{"formula": "Ti2HfSb", "sg": "P4/mmm", "xc": "MACE-MPA-0 (machine-learned potential)", "remark": "without LO-TO splitting", "highest phonon wavenumber at q = 0 (without LO–TO splitting) [1/cm]": 179}
{"formula": "HfTiGe2C4", "sg": "P3m1, #156", "xc": "HSE06", "remark": "without LO-TO splitting", "highest phonon wavenumber at q = 0 (without LO–TO splitting) [1/cm]": 775}
{"formula": "Rb3AuSeS", "sg": "R3c", "case": "on the lattice of K3AuSeS", "xc": "r2SCAN", "remark": "without LO-TO splitting", "highest phonon wavenumber at q = 0 (without LO–TO splitting) [1/cm]": 355}
{"formula": "Ba4Zn", "sg": "I4/m", "xc": "PET-OMat-S (machine-learned potential)", "remark": "without LO-TO splitting", "highest phonon wavenumber at q = 0 (without LO–TO splitting) [1/cm]": 90}
{"formula": "Sr2NF", "sg": "R-3m, #166", "xc": "PET-MAD-S 1.6 (machine-learned potential)", "remark": "without LO-TO splitting", "highest phonon wavenumber at q = 0 (without LO–TO splitting) [1/cm]": 428}
{"formula": "TiNiSi2", "sg": "P4/nmm", "xc": "PET-OMAD-S (machine-learned potential)", "remark": "without LO-TO splitting", "highest phonon wavenumber at q = 0 (without LO–TO splitting) [1/cm]": 389}
{"formula": "CsNO2", "sg": "Cm, #8", "xc": "r2SCAN", "remark": "without LO-TO splitting", "highest phonon wavenumber at q = 0 (without LO–TO splitting) [1/cm]": 1349}
{"formula": "AgCuTl2S4", "sg": "I-42m, #121", "case": "under biaxial strain of +3.6% in the (001) plane, other dimensions fixed", "xc": "r2SCAN", "remark": "without LO-TO splitting", "highest phonon wavenumber at q = 0 (without LO–TO splitting) [1/cm]": 260}
{"formula": "BeCdZn2S4", "sg": "I-42m, #121", "xc": "r2SCAN", "remark": "without LO-TO splitting", "highest phonon wavenumber at q = 0 (without LO–TO splitting) [1/cm]": 521}
{"formula": "AlGaTe3", "sg": "Cc, #9", "case": "(100) biaxial strain, ε = +2%", "xc": "PET-OMat-S (machine-learned potential)", "remark": "without LO-TO splitting", "highest phonon wavenumber at q = 0 (without LO–TO splitting) [1/cm]": 320}
{"formula": "Rh7In", "sg": "Fm-3m", "xc": "PET-OMat-S (machine-learned potential)", "remark": "without LO-TO splitting", "highest phonon wavenumber at q = 0 (without LO–TO splitting) [1/cm]": 247}
{"formula": "scheelite-type YVO4", "experiment": "highest zone-centre phonon 829 cm⁻¹ (Raman)", "xc": "r2SCAN", "remark": "without LO-TO splitting", "highest phonon wavenumber at q = 0 (without LO–TO splitting) [1/cm]": 847}